Calculated properties

We ran r²SCAN on Ba3Zr2PbO9 (space group P-3m1) (-2.25% biaxial strain in the (0001) plane, other dimensions held) (remark: without LO-TO splitting) and found that its highest zone-center phonon frequency is 830 cm⁻¹.
We ran r²SCAN on MgCuLa (space group P-62m) and found that its density of states within about 0.2 eV of the Fermi level is 0.723 states/eV per atom.
We ran PBEsol on HSE06 bands + SOC on Ga3AlN4 (space group I-42m) (ε_[001] = -4.5%, uniaxial) and found that its electron mobility at 300 K (mean over directions) is 1161 cm²/(V s), its electron mobility at 300 K (along the stress) is 1098 cm²/(V s) and its electron mobility at 300 K (across the stress, on average) is 1193 cm²/(V s). Experimentally, Al0.25Ga0.75N (alloy, amorphous) has an electron mobility of 63.1 cm²/(V s) (film, 4.6e+10 carriers per cm³, Hall mobility, undoped, pulsed laser deposited).
We ran r2SCAN+rVV10 on C38-type MnAlGe (ε_[001] = -1%, uniaxial) and found that its density of states within about 0.2 eV of the Fermi level is 0.320 states/eV per atom, its spin polarisation near the Fermi level is 45.34 %, its largest spin moment on one atom is 2.559 μB, its energy relative to the unstrained cell is 1.098 meV/atom and its uniaxial stress, positive in tension is -2.463 GPa. In the lab, unstrained MnAlGe (Cu2Sb type, P4/nmm) shows an ordered moment of 1.7 μB (for Mn, M(I) site).
When AsP5 (space group Cm) is calculated with MACE-MPA-0+D3(BJ) (machine-learned potential), the bulk modulus is 33 GPa.
We ran GW (G0W0@r2SCAN) on AlGa2N3 (space group Imm2) and found that its computed band gap is 4.05 eV. In the lab, AlGa2N3 (alloy, P63mc) shows a band gap of 4.09 eV (film, photoluminescence peak).
When YScGe2 (space group Pm) is calculated with r²SCAN, the volume is 21.0 Å³ per atom.
When CoPt2Pd (space group P4/mmm) is calculated with HSE06, the elastic constant C13 is 163.9 GPa, the elastic constant C33 is 272.4 GPa, the elastic constant C44 is 90.12 GPa, the largest spin moment on one atom is 2.471 μB, the Poisson's ratio (Hill average) is 0.335 and the longitudinal speed of sound in a polycrystal is 4.381 km/s.
We ran HSE06 on MgZn2Se3 (space group Pmn21) and found that its computed smallest direct gap is 2.711 eV.
We ran r2SCAN+D3(BJ)-ATM on Hg2Zn2SeS3 (space group C2) and found that its volume is 23.0 Å³ per atom.
We ran r²SCAN on PbZn4SSe4 (space group R3m) and found that its computed smallest direct gap is 1.319 eV.
When AuInS2 (space group P-4m2) is calculated with LDA (remark: without LO-TO splitting), the highest zone-center phonon frequency is 297 cm⁻¹.